Calculations on antifluorite Na2Se (Fm-3m, No. 225) (r2SCAN+rVV10 optimized structure) with DD-RSH-CAM with spin-orbit coupling yield a calculated band gap of 4.2 eV. Experimentally, MoSe2 (P63/mmc) has a band gap of 1.1 eV (2H, bulk, indirect). With r2SCAN0, we obtain for 2H-MoSe2 (r2SCAN+rVV10 optimized structure) a calculated band gap of 2.1 eV. In the lab, EuSe (Fm-3m) shows a band gap of 1.8 eV (NaCl structure, 4f7 to 4f6(5d6s)1 gap). With r2SCAN, we obtain for rock-salt EuSe (Fm-3m) a calculated band gap of 0.0 eV. Experiment gives Er2S3 (P21/m) a band gap of 2.58 eV (monoclinic, single crystal). Calculations on D-type Er2S3 (r2SCAN-optimized structure) with CAM-B3LYP (remark: 4f levels left out) yield a calculated band gap of 5.1 eV. As measured, Na3Sb (P63/mmc) has a band gap of 1.1 eV (hexagonal, n-type photocathode). With LC-ωPBE, we obtain for hexagonal Na3Sb (P63/mmc, No. 194) (r2SCAN+rVV10 optimized structure) a calculated band gap of 4.9 eV. With HISS, we obtain for BaLa2In2S7 (Pbam, No. 55) (r2SCAN-optimized structure) a calculated band gap of 2.6 eV. Calculations on CaC2-type BaC2 with HSEsol yield a calculated band gap of 2.6 eV. Experiment gives SiSe2 (phase not stated) a band gap of 2.4 eV. Calculations on orthorhombic SiSe2 (Ibam, No. 72) with HSE06 yield a calculated band gap of 3.2 eV. Calculations on orthorhombic LaFeO3 (Pnma, No. 62) (structure optimized with r2SCAN+U) with r2SCAN with its own U and V yield a calculated band gap of 3.8 eV. Measurements on Pb2Nb2O3(SeO3)4 (monoclinic) find a band gap of 3.15 eV. With HISS, we obtain for Pb2Nb2O3(SeO3)4 (C2/c, No. 15) (r2SCAN-optimized structure) a calculated band gap of 4.3 eV. In the lab, MgTiO3 (R-3) shows a band gap of 3.7 eV (geikielite). Calculations on geikielite (MgTiO3) with B3LYP yield a calculated band gap of 5.5 eV. Calculations on antifluorite K2S (r2SCAN+rVV10 optimized structure) with r2SCAN with spin-orbit coupling yield a calculated band gap of 2.8 eV. When AgSbO3 (Fd-3m) is measured, the band gap is 2.3 eV (powder, spectroscopic ellipsometry). With CAM-B3LYP, we obtain for AgSbO3 (Fd-3m) (on the r2SCAN structure) a calculated band gap of 5.2 eV. Experimentally, BaCu2GeS4 (P3121) has a band gap of 2.47 eV (powder). Calculations on BaCu2GeS4 (P3121, No. 152) with r2SCAN yield a calculated band gap of 1.4 eV. Measurements on HgCdSBr (orthorhombic) find a band gap of 2.41 eV. Calculations on HgCdSBr (Cmmm, No. 65) with revTPSS yield a calculated band gap of 0.0 eV. Calculations on sodalite-type Ca4Al6WO16 (I-43m, No. 217) with PBEsol yield a calculated band gap of 4.0 eV.